First-principles data

Crystal	Space group	Case	Method	Remark	ω_max(Γ) [cm⁻¹]	experimental value
rhombohedral Al7P5As2	#160	-	PET-OMat-S (machine-learned potential)	without LO-TO splitting	461	-
tetragonal cesium ytterbium chloride (Cs2YbCl4)	#139	+0.75% isotropic strain within the (001) plane	LDA	without LO-TO splitting	264	-
trigonal AsNO	#145	-	PBEsol	without LO-TO splitting	971	-
ε-cobalt monosilicide	-	uniaxial ε_[111] = +3%, ε_⊥ = 0	PBEsol	without LO-TO splitting	422	unstrained CoSi (B20 cubic, P213): highest zone-centre phonon = 423.4 cm⁻¹ (single crystal, 40 K, inelastic neutron scattering)
LaYSeTe	R3m	-	PET-MAD-S 1.6 (machine-learned potential)	without LO-TO splitting	181	-
orthorhombic magnesium yttrium nitride (MgY3N)	#47	-	r²SCAN	without LO-TO splitting	373	-
tetragonal yttrium chromium silicide (YCrSi)	#129	-	SevenNet-l3i5 (machine-learned potential)	not the ground state; without LO-TO splitting	337	-
monoclinic intermetallic CuAl5	#12	-	r²SCAN	without LO-TO splitting	369	-
rhombohedral Al2Ga2BSb5	#160	-	PBEsol	without LO-TO splitting	547	-
orthorhombic intermetallic Ti7Cr	#65	-	r²SCAN	without LO-TO splitting	273	-
tetragonal intermetallic Ag2Cu3Zn	#123	-	optB88-vdW	without LO-TO splitting	190	-
MnCoNiTl	F-43m	on the lattice of MnCoNiSn	HSE06	without LO-TO splitting	230	-